Calculated properties

cubic BaF2 in Fm-3m by r2SCAN+rVV10 → net moment 0.00 μB per atom
K3BaSbTe in Pmma by r2SCAN+rVV10, quasi-harmonic to first order → mean linear thermal expansion at 300 K by r2SCAN 31.9 10⁻⁶/K, mean Grüneisen parameter at 300 K by r2SCAN 1.84, thermal pressure coefficient at 300 K by r2SCAN 1.99 MPa/K
Ba<sub>2</sub>CaLaSb<sub>3</sub> in Pnma by r2SCAN+rVV10 → density 5.03 g/cm³, energy above competing phases 68 meV/atom, cohesive energy 4.06 eV/atom
CsF<sub>3</sub> in Pa-3 by DFT-r2SCAN → density 3.27 g/cm³, energy above competing phases 26 meV/atom, cohesive energy 2.38 eV/atom
Na<sub>2</sub>CdSe<sub>2</sub> in P-4m2 by DFT-HSE06 → computed least direct gap 1.87 eV
beta-ReO<sub>2</sub> by DFT-r2SCAN → net moment 0.00 μB per atom
alpha-Na<sub>3</sub>PO<sub>4</sub> by DFT-r2SCAN → static permittivity 6.9
HfNb<sub>8</sub>C<sub>8</sub> in P-31m by DFT-PBEsol → density 8.46 g/cm³, states at Fermi level 0.25 per eV per atom
RbNbWO<sub>6</sub> in Cc by DD-r2SCANH with spin-orbit coupling → excess of the least direct gap over the band gap by DD-r2SCANH 0.12 eV
PdGeS in R3 by DFT-r2SCAN → electronic permittivity 22.45, lowest optical vibration at Γ 113 cm⁻¹, highest vibration at Γ, with the longitudinal shift 354 cm⁻¹
LiSr<sub>2</sub>Zn<sub>2</sub>Ga in P-6m2 by DFT-r2SCAN → net moment 0.00 μB per atom
MgGa2Ge2O8 in Cmce by DFT-r2SCAN → net moment 0.00 μB per atom
demicheleite-(I) (BiSI) by derived from perturbation theory for the dielectric response (r2SCAN) → largest principal refractive index 3.30, mean Born charge of Bi 5.03 e
beta-Li3PO4 in Pmn21, temperature: 300 by Boltzmann equation in r2SCAN → mean lattice thermal conductivity in r2SCAN at 300 K 16.46 W/(m K), lattice thermal conductivity in its worst direction at 300 K by the Boltzmann equation in r2SCAN 12.61 W/(m K), ratio of the best direction's lattice thermal conductivity to the worst's at 300 K by the Boltzmann equation in r2SCAN 1.57, mean width of the phonons, as a share of their frequency, in r2SCAN at 300 K 1.1 %, share of the lattice thermal conductivity that is tunnelling between modes at 300 K by the Boltzmann equation in r2SCAN 3 %
NiAs-type VTe by r2SCAN+rVV10 → largest atomic moment 2.51 μB, magnetisation 0.00 T, lead of parallel spins over the best other order -164 meV per magnetic atom
CdI in P-3m1 by DFT-HSE06 → computed band gap 2.46 eV
BaMg(CO3)2 in R-3m by DFT-r2SCAN → volume 12.1 Å³ per atom [observed: volume = 12.21 Å³/atom (diffraction)]
CsBiTa<sub>2</sub>O<sub>7</sub> in Pmc2<sub>1</sub> by DFT-HSE06 → computed least direct gap 4.79 eV, computed band gap with spin-orbit coupling 4.65 eV, density 7.80 g/cm³, energy above competing phases 20 meV/atom
UO<sub>3</sub> in Cmcm by DFT-HSE06 → computed band gap 3.58 eV [observed: UO3 (phase not stated): band gap = 2.3 eV]
Li<sub>2</sub>BC in R-3m by DFT-r2SCAN → volume 10.0 Å³ per atom
Ca₃AsBr₃ in Pm-3m by HSE06+D3 → energy of formation -2.00 eV per atom
Na<sub>2</sub>GeO<sub>3</sub> in Cmc2<sub>1</sub> by r2SCAN, static, by perturbation theory → powder-averaged static d 0.17 pm/V, largest static d for like polarisations 0.28 pm/V
hexagonal GeSb<sub>4</sub>Te<sub>7</sub> in P-3m1 by r2SCAN+D4 → volume 31.9 Å³ per atom
NaZn<sub>3</sub>ScS<sub>5</sub> in P-3m1 by DFT-HSE06 → computed band gap 2.71 eV
TiSn6F16 in C2/c by r2SCAN+rVV10 → volume 16.0 Å³ per atom
Zn<sub>2</sub>(CN<sub>2</sub>)Cl<sub>2</sub> in C2/m by r2SCAN+D4 → density 3.28 g/cm³, energy above competing phases 35 meV/atom
AgScCr2O8·2H2O in P-1 by the Bethe-Salpeter equation (on r2SCAN's bands) → total oscillator strength of the first bright exciton 0.12 per nm³, height of the lowest singlet exciton above the lowest triplet 148.4 meV, best-polarised oscillator strength of the first bright exciton 0.4 per nm³, binding energy of the lowest singlet exciton by the Bethe-Salpeter equation 1.049 eV, separation of the first bright exciton from the lowest singlet 87 meV
NaSrP in P-62m by r2SCAN+rVV10 → density 3.13 g/cm³, energy above competing phases -85 meV/atom, cohesive energy 3.21 eV/atom
FrGeCl<sub>3</sub> in Cmc2<sub>1</sub> by r2SCAN+rVV10 → volume 31.4 Å³ per atom
Hf<sub>2</sub>Al<sub>3</sub> in Fdd2 by DFT-r2SCAN → density 8.10 g/cm³, energy above competing phases 20 meV/atom, cohesive energy 5.18 eV/atom, states at Fermi level 0.45 per eV per atom [observed: density = 8.036 g/cm³ (X-ray)]
TlLa<sub>2</sub>IO<sub>8</sub> in C2/m by DFT-r2SCAN → highest vibration at Γ, without the longitudinal shift 732 cm⁻¹, strongest Raman line between 120 and 400 cm⁻¹ 332 cm⁻¹, scattering efficiency of the strongest Raman line between 120 and 400 cm⁻¹ 351.6 10⁻⁹ per cm and steradian, scattering efficiency of all the Raman lines between 120 and 400 cm⁻¹, longitudinal ones aside 705.5 10⁻⁹ per cm and steradian, share of the strongest Raman line between 120 and 400 cm⁻¹ in the spectrum's area 16 %
BeBrCl in Cmmm by r2SCAN+rVV10 → static permittivity 4.1